Calculated properties

WC gives phosphorus on the tellurium site (3-fold site) in Mo3Te4 in R-3 (1 in 16) (remark: doubtful: it includes the strain energy of another functional's geometry) a substitution energy of 0.74 eV.
HSE06 predicts that V3Cr2(001) in I4/mmm (14.5 Å film) has a work function Φ of 3.89 eV.
r2SCAN predicts that RuIr2Co2 in R-3m has a cell parameter a of 2.662 Å, a lattice constant c of 31.89 Å, a ρ of 15.35 g/cm3, a nearest-neighbor distance averaged over all atoms of 2.596 Å and a shortest interatomic distance d_min of 2.593 Å.
PBEsol predicts that Cs2KCrBr6 in Fm-3m has a directionally averaged hole effective mass (harmonic mean) of 4.372 m₀, a Hill shear modulus of 7.56 GPa, a modulus of elasticity (Hill average) of 19.79 GPa, an elastic stiffness constant C11 of 40.21 GPa, an elastic stiffness constant C12 of 5.77 GPa and an elastic stiffness constant C44 of 4.03 GPa.
CHGNet 0.3.0 (machine-learned potential) predicts that Rb2TiF5 in Immm has a V/N of 19.5 Å³ per atom.
r2SCAN gives bismuth on the molybdenum site (site 2 of 2) in ZrMo3S8 in P-6m2 (1 in 9) a density of states within about 0.4 eV of the Fermi energy of 0.222 states/eV per atom.
PBEsol predicts that neutral gold on the lanthanum site (14-fold site) in La5Pd2Au in I4/mcm (32-atom cell) has a density of states within about 0.4 eV of the Fermi energy of 1.108 states/eV per atom.
PBEsol gives a neutral tellurium vacancy defect (3-fold site) in a sheet of Te2Se (48-atom cell) (remark: doubtful) an E_vac − E_CBM of 4.78 eV.
HSE06 gives Y5Sc3P8 in R-3m an E_f of -1.77 eV/atom.
HSE06 predicts that a neutral selenium vacancy defect in a sheet of Nb2CSSe (35-atom cell) (remark: doubtful) has a work function Φ of 5.22 eV.
EAM (force field) predicts that FeCo4(100) in I4/m (9.4 Å film) has a surface formation energy of 2.14 J/m^2.
MS1 predicts that a neutral carbon vacancy defect in HfZr3CN3 in P4mm (32-atom cell) has a density of states within about 0.4 eV of the Fermi energy of 0.299 states/eV per atom.
PBEsol predicts that indium on the titanium site in Cu3Au-type TiPt3 (1 in 8) has a density of states within about 0.4 eV of the Fermi energy of 0.524 states/eV per atom.
rMS-RPBEl gives CaLa2P in R-3m (remark: doubtful: it includes the strain energy of another functional's geometry) an E_f of -0.76 eV/atom.
PBEsol predicts that a thin (11-20)-oriented layer of YbHg2 (about 10 Å thick, with Au for the outermost Hg) has a work function Φ of 3.93 eV.
r²SCAN+SOC gives V2WMo2(0001) in R-3m (4.4 Å film) a work function Φ of 3.60 eV.
r2SCAN predicts that a neutral indium vacancy defect (site 2 of 2) in Zr12In3Ga in P4/mmm (32-atom cell, from the pure elements) has a defect formation enthalpy ΔHf of 3.94 eV.
HSE06 predicts that neutral silver on the yttrium site in Mg3Y3AgCuZn in P-6 (27-atom cell, from the pure elements) (remark: doubtful: it includes the strain energy of another functional's geometry) has a defect formation enthalpy ΔHf of 1.17 eV.
WC gives Ni3PdAu2Zn2 in Fmmm a calculated energy band gap of 0.00 eV.
HSE06 predicts that the (0001) surface of VPt3 in P63/mmc (6.7 Å film) has a magnetization M of 0.42 μ_B/atom.
HSE06 gives silver on the zirconium site in ZrS (zirconium monosulfide) in P4/nmm (1 in 16) (remark: doubtful: it includes the strain energy of another functional's geometry) a substitution energy of 2.18 eV.
r²SCAN+SOC predicts that Zr2CuSi4 in Cmcm has a density of states within about 0.4 eV of the Fermi energy of 0.265 states/eV per atom.
HSE06 predicts that Cd substituting for Ca in CaLaN4 in C2 (1 in 4) has a density of states within about 0.4 eV of the Fermi energy of 0.385 states/eV per atom.
r²SCAN+SOC predicts that rubidium on the barium site (site 1 of 2) in Ba4GaTaO8 in Cmmm (25% Rb) has a net μ_spin per cell of 0.988 Bohr magnetons, a maximum site-projected spin moment of 0.463 Bohr magnetons and a max. abs. orbital moment on a single atom of 0.004 Bohr magnetons.
HSE06 predicts that delafossite silver aluminium oxide in R-3m has a calculated largest energy gap near the Fermi level of 2.848 eV and a calculated E_LUMO − E_HOMO of 2.848 eV. Experiment gives it a band gap of 3.2 eV (3-layer polytype, powder, diffuse reflectance).
HSE12s predicts that MgIrRhAl(110) in F-43m (8.5 Å film) (remark: doubtful: it includes the strain energy of another functional's geometry) has a surface formation energy of 2.23 J/m^2.
SG4 gives the (11-20) surface of CaAu2Al in R-3m (8.9 Å film) (remark: doubtful: it includes the strain energy of another functional's geometry) a surface formation energy of 1.10 J/m^2.
PET-OMat-S (machine-learned potential) predicts that neutral selenium on the silver site in AgSbSe3 in C2/m (30-atom cell, from the pure elements) has a defect formation enthalpy ΔHf of 0.67 eV.
HSE06+D3(BJ) gives HfSe2 (hafnium(IV) selenide) in C2/m a calculated energy band gap of 1.17 eV. As measured, HfSe2 (phase not stated) has a band gap of 1.13 eV (single crystal, 298 K, indirect, E perpendicular to c, optical transmission).
r2SCAN predicts that yttrium on the hafnium site (12-fold site) in Hf5Te4 in I4/m (6.67% Y) has a density of states within about 0.4 eV of the Fermi energy of 0.571 states/eV per atom.
SevenNet-l3i5 (machine-learned potential) gives SrMgTiPt2 in I-4m2 a V/N of 21.5 Å³ per atom.
LDA gives tin on the gallium site in BaMgGa in P4/nmm (1 in 8) a density of states within about 0.4 eV of the Fermi energy of 0.674 states/eV per atom.